Simulation summary

Calculations on triclinic Nb2 O5 (space group P$\bar{1}$) (at 16 GPa) with HSE06+D3 yield a calculated minimum direct energy gap of 3.716 eV and a directionally averaged hole effective mass (harmonic mean) of 1.020 m₀. As measured, Nb2 O5 (orthorhombic T-phase, Pbam) at ambient pressure has a band gap of 3.42 eV (powder, UV-vis spectroscopy).

With DFT (PBEsol), we obtain for tetragonal Cl1 Fe3 O8 Pb4 (space group P4/mmm) (at 3 GPa) an average volume per atom of 14 Å3/atom. Measurements on Cl1 Fe3 O8 Pb4 (P4mm) at ambient pressure find a volume of 14.70 Å³/atom (diffraction).

With HSE06+D3, we obtain for monoclinic C$_8$H$_2$Cl$_4$O$_4$ (space group C2/m) (at 3 GPa) a longest Cl bond length in the first coordination shell of 1.692 Å and a ΔV/V of -17.93 %.

Calculations on trigonal Co5 Ni3 Pt2 (space group P3m1) with PET-OMat-S (machine-learned potential) yield a min. optical phonon freq. at Γ (imag. as negative) of 35.18 cm-1.